Crystal & Space group & System & Method & Remark & Result & observed \\
\hline
ordered Ta0.25Nb0.75Ni2 & #156 & +0.5% biaxial strain parallel to (10-10) & DFT (PBEsol) & - & calculated Eg 0.00 eV & - \\
Sn2Pb2GeSTe4 & #44 & +0.5% biaxial strain parallel to (001) & SevenNet-l3i5 (machine-learned potential) & - & energy relative to the unstrained structure 0.479 meV per atom; mean biaxial stress (tension positive) 0.468 GPa & - \\
Cr3Ir & Pm-3n & +1.5% biaxial strain in the (001) plane & mBEEF & - & calculated Eg 0.00 eV & unstrained Cr3Ir (Pm-3n): band gap = 0 eV (a metal, no gap) \\
half-Heusler NbIrGe & #216 & - & DFT (PBEsol) & doubtful & mean high-frequency relative permittivity 21.58; long-wavelength refractive index n∞ averaged over polarisation directions 4.645 & - \\
Co4Ag3 & #139 & - & EAM (force field) & - & incompressibility 143 GPa & - \\
In2Te5 & Cmc21 & - & DFT-LDA & doubtful: it includes the strain energy of another functional's geometry & ΔHf -0.18 eV/atom & In2Te5 (phase not stated): formation enthalpy = -175.3 kJ/mol (298.15 K) \\
SrSnS3 & #221 & - & DFT (PBEsol) & - & ΔHf -0.85 eV/atom & - \\
Mn2Fe5Co & #44 & - & MEAM (force field) & - & G_Hill 48.00 GPa; Hill Young's modulus EH 131.8 GPa; VRH Poisson's ratio 0.372; polycrystalline P-wave velocity 5.481 km/s; polycrystalline shear wave velocity 2.472 km/s; Debye temperature ΘD from the average sound velocity 364.1 K & - \\
BaTa2O6 (barium metatantalate) & #12 & - & r2SCAN meta-GGA & - & electron effective mass m* 1.11 m0 & - \\
RbKCu4Cl4I2 & #6 & +4.5% biaxial strain parallel to (100) & DFT (PBEsol) & - & atomic volume 26.3 Å³/atom & - \\
C14 TiCr2 & P63/mmc & at 6 GPa & PET-MAD-S 1.6 (machine-learned potential) & - & atomic volume 12.9 Å³/atom & TiCr2 (P63/mmc) at ambient pressure: volume = 14.05 Å³/atom (diffraction) \\
Lu2VNiO6 & #148 & - & rMS-RPBEl & - & largest atomic spin magnetic moment 1.593 μB & - \\